{"compound": "antifluorite Na2O", "system": "uniaxial strain ∥ [111]: -2.4%", "method": "PBE", "lattice parameter a [Å]": 5.575, "crystal density [g cm⁻³]": 2.377, "⟨d_NN⟩ [Å]": 2.372, "distance from sodium to the closest atom in its first coordination shell [Å]": 2.372, "distance from sodium to the furthest atom in its first coordination sphere [Å]": 2.428, "average Poisson strain [%]": 0.682, "measured": "unstrained Na2O (Fm-3m): density 2.39 g/cm³ (298 K); unstrained Na2O (fluorite, Fm-3m): a = 5.55 Å (X-ray diffraction)"}
{"compound": "Y2Sc2InN5", "space_group": "R3m", "method": "SevenNet-l3i5 (machine-learned potential)", "enthalpy of formation [eV per atom]": -1.4}
{"compound": "trigonal ZrSiC2", "space_group": "P3m1, No. 156", "method": "r2SCAN", "remark": "doubtful", "m_e* [m_0]": 0.65}
{"compound": "orthorhombic PdNiGeSi", "space_group": "Pmn21, No. 31", "system": "-2% (001) biaxial strain", "method": "MACE-MPA-0 (machine-learned potential)", "ΔE vs. the undeformed cell [meV atom⁻¹]": 7.081, "average of the two in-plane principal stresses (tension taken as positive) [GPa]": -4.079}
{"compound": "orthorhombic CuBiTeSe", "space_group": "Pmc21, No. 26", "system": "+3% (100) biaxial strain", "method": "PBE", "remark": "doubtful", "density of electronic states g(E) within roughly 0.2 eV on either side of the Fermi level [states/eV per atom]": 0.095}
{"compound": "In3PAsSb", "space_group": "Cm", "system": "+1.5% biaxial strain in the (001) plane", "method": "optB88-vdW", "volume [Å³ per atom]": 32}
{"compound": "rhombohedral TaWMoN3", "space_group": "R3, No. 146", "system": "+4.5% (0001) biaxial strain", "method": "r2SCAN", "ΔE vs. the undeformed cell [meV atom⁻¹]": 82.06, "average of the two in-plane principal stresses (tension taken as positive) [GPa]": 26.33}
{"compound": "orthorhombic Al4P2AsSb", "space_group": "Pmm2, No. 25", "system": "under an applied pressure of 6 GPa", "method": "PET-OMat-S (machine-learned potential)", "volume [Å³ per atom]": 22}
{"compound": "Rb2MoO4", "space_group": "C2/m", "method": "PBEsol", "distance from rubidium to the closest atom in its first coordination shell [Å]": 2.804, "distance from rubidium to the furthest atom in its first coordination sphere [Å]": 3.274}
{"compound": "tetragonal SrNaInHg", "space_group": "P4/nmm, No. 129", "method": "PET-OMat-S (machine-learned potential)", "volume [Å³ per atom]": 30}
{"compound": "rhombohedral SrZrN2", "space_group": "R-3m, No. 166", "system": "-2.4% (0001) biaxial strain", "method": "LDA", "calculated E_gap [eV]": 0.0}
{"compound": "trigonal Pb3HfTi2O9", "space_group": "P-3m1, No. 164", "system": "-2% (10-10) biaxial strain", "method": "PBE", "calculated direct gap E_g,dir [eV]": 2.186}
{"compound": "monoclinic Mg2Mn2Ni11In7", "space_group": "C2/m, No. 12", "method": "PBE", "lattice parameter a [Å]": 10.45, "b [Å]": 8.584, "c-axis length [Å]": 9.065, "lattice angle β of the conventional cell [°]": 125.0}
{"compound": "W6Ir5Pt", "space_group": "Pmm2", "system": "at 10 GPa", "method": "PW91", "volume [Å³ per atom]": 15}
{"compound": "orthorhombic RbNiVF6", "space_group": "Imma, No. 74", "method": "PBE+U", "enthalpy of formation [eV per atom]": -2.9}
{"compound": "BiSb3Te6", "system": "sheet", "method": "PBEsol", "m_e* [m_0]": 0.09}
{"compound": "selenospinel CuRh2Se4", "system": "+1% biaxial strain in (110), no Poisson relaxation", "method": "PBEsol", "calculated E_gap [eV]": 0.0, "measured": "unstrained CuRh2Se4 (spinel, Fd-3m): band gap 0 eV (a metal, no gap)"}
{"compound": "MgCd2Hg3Se6", "space_group": "P3m1", "system": "+1% uniaxial strain along [1-100]", "method": "PBEsol", "ΔE vs. the undeformed cell [meV atom⁻¹]": 0.282, "stress along the uniaxial loading direction (positive for tension) [GPa]": 0.377}
{"compound": "tetragonal Sc2PCl3", "space_group": "P4/mmm, No. 123", "system": "uniaxial strain ∥ [110]: +1.5%", "method": "PBEsol", "average Poisson strain [%]": -0.331}
{"compound": "orthorhombic Al2Se2ClBr", "space_group": "Pmm2, No. 25", "system": "-1.2% (001) biaxial strain", "method": "PBEsol+D3(BJ)", "calculated direct gap E_g,dir [eV]": 1.269}
{"compound": "cubic LiAlPtSn", "space_group": "F-43m, No. 216", "system": "with the lattice vectors of LiMgPtSn", "method": "LDA", "bulk modulus B_0 [GPa]": 99}
{"compound": "tetragonal TiCoCuAl", "space_group": "P4mm, No. 99", "system": "+0.8% (001) biaxial strain", "method": "PBEsol", "density of electronic states g(E) within roughly 0.2 eV on either side of the Fermi level [states/eV per atom]": 0.717, "mean magnitude of the group velocity on the Fermi surface [10⁵ m/s]": 2.971, "ΔE vs. the undeformed cell [meV atom⁻¹]": 0.845, "average of the two in-plane principal stresses (tension taken as positive) [GPa]": 1.510}
{"compound": "MgAl2ZrO6", "space_group": "P4/mmm", "method": "PBE", "remark": "doubtful", "hole effective mass m_h* harmonically averaged over directions [m_0]": 1.718}
{"compound": "cubic CsO4Cl", "space_group": "F-43m", "system": "+1% uniaxial strain along [110], other dimensions held", "method": "PBE", "remark": "without LO-TO splitting", "highest optical phonon frequency at Γ [1/cm]": 1014}
{"compound": "cubic Sr2MgIrO6", "space_group": "Fm-3m, No. 225", "system": "-2.4% (001) biaxial strain", "method": "PBE", "remark": "not the ground state", "crystal density [g cm⁻³]": 6.644, "⟨d_NN⟩ [Å]": 2.091, "distance from iridium to the closest atom in its first coordination shell [Å]": 1.908, "distance from iridium to the furthest atom in its first coordination sphere [Å]": 1.953, "strain along the (001) plane normal [%]": 1.809}
{"compound": "rhombohedral BiScO3", "space_group": "R3m, No. 160", "method": "PBE", "volume [Å³ per atom]": 15, "measured": "BiScO3 (C2): volume 13.73 Å³/atom (diffraction)"}
{"compound": "monoclinic SnGe3SeTe3", "space_group": "Cm, No. 8", "system": "+2% (001) biaxial strain", "method": "PBE", "m_e* [m_0]": 0.20}
{"compound": "rhombohedral ordered InAs0.5Sb0.5", "space_group": "R3m, No. 160", "system": "uniaxial strain ∥ [1-100]: +1%", "method": "PBEsol", "average Poisson strain [%]": -0.324}
{"compound": "β-Ge3N4", "method": "LAK", "remark": "doubtful", "hole effective mass m_h* harmonically averaged over directions [m_0]": 6.512}
{"compound": "trigonal Pt3Se4Te2", "space_group": "P-3m1, No. 164", "system": "67% unlike-species pairs, P-3m1 ordering", "method": "SevenNet-0 (machine-learned potential)", "remark": "doubtful: it includes the strain energy of another functional's geometry", "energy per atom referenced to the P3m1 atomic arrangement [meV atom⁻¹]": -3.595}
{"compound": "orthorhombic WSnS4", "space_group": "Imma, No. 74", "system": "uniaxial strain ∥ [010]: +1%", "method": "PET-OMat-S (machine-learned potential)", "ΔE vs. the undeformed cell [meV atom⁻¹]": 0.340, "stress along the uniaxial loading direction (positive for tension) [GPa]": 0.413}
{"compound": "rhombohedral Mo3Sb2", "space_group": "R-3m, No. 166", "system": "under an applied pressure of 9 GPa", "method": "r2SCAN", "density of electronic states g(E) within roughly 0.2 eV on either side of the Fermi level [states/eV per atom]": 0.665}